Simulation summary

Within r2SCAN meta-GGA, Cu3SbS4 (Amm2) (chemically ordered, Ima2) is found to have a lattice constant a of 3.748 Å, a lattice constant b of 8.303 Å and a lattice constant c of 9.582 Å.
Within AM05, ScHfAl4 (F-43m) is found to have a volume of 17.3 Å³/atom.
Within HSE06 hybrid DFT, Hf3Ga3Al2 (Pmmm) is found to have an elastic Debye temperature of 362.1 K.
LiNbIrAl (P-42m) (+0.8% biaxial strain in the (100) plane) was studied in DFT-LDA, where its density of states within about 0.4 eV of the Fermi level equals 0.267 states/eV per atom.
LiLuNiPb (F-43m) was studied in HISS, where its calculated band gap equals 0.37 eV.
Li2O (Pnma) (-1.5% uniaxial strain along [001]) was studied in r²SCAN-L (remark: doubtful: the differences between the cells may be largely numerical noise or rounding), where its mean electron effective mass equals 0.79 m_e.
Within DFT (PBEsol), KAgPtF6 (P312) is found to have an onset of strong absorption (10 per μm) of 2.118 eV, a reflectance at 589 nm of 14.61 %, a refractive index at 589 nm of 2.132, an extinction coefficient at 589 nm of 0.420, a refractive index at 193 nm of 2.317 and an extinction coefficient at 193 nm of 0.075.
Within DFT (PBEsol), Ba4Zr3O10 (I4/mmm) is found to have a calculated band gap of 3.15 eV.
Within DFT (PBEsol), Pd2CoSn4 (C2/m) (under biaxial strain of +1.5% in the (001) plane) is found to have a volume of 19.6 Å³/atom.
Within N12, CdBe3S3Te (R3m) is found to have a bulk modulus of 73 GPa.
Within r2SCAN meta-GGA, L12 VPt3 (remark: doubtful) is found to have a net magnetic moment of 0.33 μB/atom. When it is measured, the saturation moment per atom is 0.025 μB (4.2 K, high-field magnetization to 150 kOe).
La2Sc2HfZrPt4 (C222) was studied in SevenNet-0 (machine-learned potential) (remark: doubtful: it relaxed to a cell whose proportions differ from the given one's by over 8%), where its volume equals 23.9 Å³/atom.
trisilver arsenate (P-43n) (under biaxial strain of -3% in the (001) plane) was studied in r²SCAN-L, where its density of states within about 0.4 eV of the Fermi level equals 0.268 states/eV per atom.
Within HSE06+BSE, CBrN (I4mm) (at 4 GPa) is found to have a binding energy of the lowest direct exciton of 1.486 eV, an energy of the lowest bright exciton of 4.585 eV and a refractive index at 589 nm with excitons of 1.901.
Pb2CdSnS4 (R-3m) was studied in evGW@r²SCAN, where its calculated smallest direct gap equals 0.751 eV.
Within PBEsol+U, Ti2AlO (P63/mmc) is found to have a volume of 13.0 Å³/atom.
Within PBEsol+DMFT, disilver dichromate (C2/m) is found to have a largest lasting moment of a d shell in the paramagnet of 0.044 μB and a largest instantaneous moment of a d shell of 1.713 μB.
Within r2SCAN meta-GGA, double perovskite LiLa2RuO6 (-2% [100] uniaxial strain) is found to have a largest spin moment on one atom of 2.007 μB, an energy relative to the unstrained cell of 2.337 meV/atom and a uniaxial stress, positive in tension of -2.928 GPa. Experiment gives unstrained LiLa2RuO6 (P21/c) an ordered moment of 2.2 μB (for Ru, give or take 0.2, by neutron diffraction).
diindium selenide (C2/m) (under biaxial strain of -2.4% in the (100) plane) was studied in PET-OMAD-S (machine-learned potential), where its volume equals 26.5 Å³/atom.
Within HSE06 hybrid DFT, Sc2AlNbO7 (C2/m) (C2/m order with 0% unlike pairs) is found to have an onset of strong absorption (10 per μm) of 5.652 eV, a reflectance at 589 nm of 10.14 %, a refractive index at 589 nm of 1.935, an extinction coefficient at 589 nm of 0.000, a refractive index at 193 nm of 2.545 and an extinction coefficient at 193 nm of 0.550.
Within r²SCAN+D3(BJ), TiS2O6 (P-3m1) (remark: doubtful: two programs disagree under rev-vdW-DF2) is found to have a lattice constant c of 5.256 Å.
Within DFT (PBEsol), Ca2Au2Cu3 (C2/m) (ε = +2.4% along [001], all other strain components zero) is found to have a calculated band gap of 0.00 eV.
aluminum orthotantalate (P1) (lattice fixed to that of GaTaO4) was studied in r2SCAN meta-GGA, where its hole mass (harmonic mean over directions) equals 2.945 m_e.
Within rVV10, AgCuTeO4 (I-4) is found to have a lowest optical phonon at the zone centre (negative if imaginary) of 68.02 cm⁻¹.
Ga4SbAs3 (Pm) was studied in r²SCAN50, where its calculated band gap equals 2.66 eV. Experiment gives GaAs0.75Sb0.25 (alloy, F-43m) a band gap of 1.08 eV (film, 300 K, photoemission).
Within OFR2, perovskite Ti3AlC is found to have a formation energy of -0.67 eV/atom.
Within optPBE-vdW, Ru3Ga2B2 (Cmmm) is found to have a calculated band gap of 0.00 eV.
Within r2SCAN meta-GGA, Yb4SiSe3 (Pmmm) is found to have a volume of 24.7 Å³/atom.
Zn2SnPbAs2Sb2 (P1) was studied in vdW-DF3-opt2 (remark: doubtful: it includes the strain energy of another functional's geometry), where its energy relative to the C2 order equals 10.45 meV/atom.
Within PBEsol+DMFT, MnFe5Pt2 (Pmmm) is found to have a calculated band gap of 0.00 eV.
NiPtCuAl3 (Pmm2) was studied in SG4, where its density of states within about 0.2 eV of the Fermi level equals 0.434 states/eV per atom.
Within OFR2, CaYB2S6 (R-3) is found to have a formation energy of -1.12 eV/atom.